Simulation summary

Formula & Symmetry & expt. & Functional & Result \\
\hline
Tl2RuBr2Cl4 & C2/m & - & r2SCAN+rVV10 & calculated minimum direct energy gap 0.44 eV; calculated E_gap with SO coupling 0.16 eV \\
AgRhY4 & F-43m, no. 216 & - & r²SCAN & shortest Y–Rh bond length 2.80 Å; first-neighbor distance r(Ag–Ag) 3.09 Å; shortest Y–Ag bond length 3.24 Å \\
InO9Sr3Ti2 & P-3m1, no. 164 & - & r²SCAN & bare intraband plasma frequency ħω_p 1.55 eV; minimum principal-axis bare plasma energy ħω_p,min 1.39 eV; position of the lowest plasmon resonance 1.00 eV; above-plasmon transparency window width 2.76 eV; percentage of solar radiation absorbed by an opaque slab 84 %; T_lum (film thickness 10 nm) 97 % \\
Al3HfPd4 & R-3m, no. 166 & - & r²SCAN & ħω_p 5.16 eV; root-mean-square Fermi velocity 5.87 ×10⁵ m/s; λ × ρ0 11.6 ×10⁻¹⁶ Ω m²; minimum plasma frequency 5.04 eV; maximum Drude plasma frequency 5.21 eV; ρλ product along the best axis 11.4 ×10⁻¹⁶ Ω m² \\
AtBiCl2 & C2/m, no. 12 & - & r2SCAN shifted to the HSE06 gap with spin–orbit coupling & 589 nm refractive index along an indicatrix axis inclined at 36° to a 2.36; index of refraction at 589 nm for light polarized 45° from the c-axis 3.73; refractive index nb at 589 nm 3.69 \\
C10H11NO4S & P-1, no. 2 & - & r2SCAN+rVV10 & elastic modulus c24 -2.5 GPa; elastic modulus c25 2.9 GPa; elastic modulus c26 2.3 GPa; elastic modulus c34 1.2 GPa; elastic modulus c35 -0.9 GPa; elastic modulus c36 -1.4 GPa \\
Fe11VY & Imm2, no. 44 & - & r²SCAN & Vzz(Y) 2.21 ×10²¹ V/m²; EFG asymmetry parameter η at the Y site 0.03; Vzz(V) -2.34 ×10²¹ V/m²; EFG asymmetry parameter η at the V site 0.27; magnitude of CQ(V) 2.94 MHz; highest zero-field quadrupole resonance frequency of the V nuclei 0.625 MHz \\
Zr3Au2Zn9 & Immm & - & r²SCAN & small-sphere absorption in water over the 400–700 nm range 18 μm²/μm³; small-sphere absorption in water over the 700–1350 nm range 5.0 μm²/μm³ \\
Ba2CoNpO6 & Fm-3m, no. 225 & - & r2SCAN+U & average atomic basin volume of barium from Bader analysis 22.3 Å^3; average atomic basin volume of cobalt from Bader analysis 9.0 Å^3; average atomic basin volume of neptunium from Bader analysis 13.4 Å^3; average atomic basin volume of oxygen from Bader analysis 13.1 Å^3 \\
In4SnTe3 & I4/mcm, no. 140 & - & HSE & calculated E_gap 0.0 eV \\
HgSnYb & P6_3mc, no. 186 & - & r²SCAN & average atomic basin volume of ytterbium from Bader analysis 18.2 Å^3; average atomic basin volume of mercury from Bader analysis 29.0 Å^3; average atomic basin volume of tin from Bader analysis 29.9 Å^3 \\
NP3V5 & P6_3/mcm, no. 193 & - & r²SCAN & mean atomic volume 11 Å³ per atom \\
La2TiPd3Sn4 & P-4m2 & - & r²SCAN & Ti-projected spin moment magnitude from a calculation with spin-orbit coupling 0.74 Bohr magnetons \\
B4Ir5Y2 & Fmmm, no. 69 & - & r²SCAN & lightness (L*) 76; a* -1; yellowness (b*) 2; CIELAB chroma C* 2 \\
L12 Al3Ti & - & Al3Ti (I4/mmm): Poisson's ratio 0.18; Al3Ti (tI8, I4/mmm): shear modulus 93 GPa (polycrystal, average of single-crystal constants); Al3Ti (I4/mmm): Young's modulus 215 GPa, density 3.4 g/cm³, bulk modulus 97 GPa (ultrasonic pulse echo) & r²SCAN & shear modulus 78.7 GPa; E-modulus 193 GPa; lateral contraction ratio ν 0.22; ρ 3.45 g/cm³; bulk modulus −V(∂P/∂V) 116 GPa; universal elastic anisotropy (AU) 0.06 \\
Ge4LiNaO9 & Pca2_1, no. 29 & - & r²SCAN & conduction-band effective mass along c 0.39 m₀; effective mass of electrons along the crystallographic a axis 0.42 m₀; electron effective mass along the b axis 0.43 m₀ \\